Simulation summary

Crystal	Space group	System	measured	Method	Cell volume per atom [Å^3/atom]
AlNiP	P-6m2	-	-	r²SCAN	13.4
YSc3Al2N6	P2/m	-	-	SevenNet-0+D3(BJ) (machine-learned potential)	11.0
Ca2PtAu	Fm-3m	-	-	r²SCAN	22.2
MgPb3SeSTe2	Pm	-	-	r²SCAN	32.6
BaLaS2F	P4/nmm	-	-	PET-OMat-S (machine-learned potential)	26.6
rutile TiO2	P4_2/mnm	-	volume = 10.40 Å³/atom (diffraction)	Buckingham (force field)	10.1
Fr2K2OCl2	I4/mmm	-	-	rSCAN	34.1
LaInSi2	P-3m1	-3% isotropic strain within the (11-20) plane	-	GGA-PBEsol	22.2
BaPdO3	R-3	-	-	HSE	15.3
Ga5Al2As4Sb3	R3m	-1.5% isotropic strain within the (10-10) plane	-	SevenNet-0 (machine-learned potential)	25.9
V5Pt	Cmmm	-	-	HISS	13.1
NaCl-type SrO	-	ε_[001] = +0.75%, uniaxial	unstrained SrO (Fm-3m): volume = 14.99 Å³/atom (diffraction)	SCAN	17.3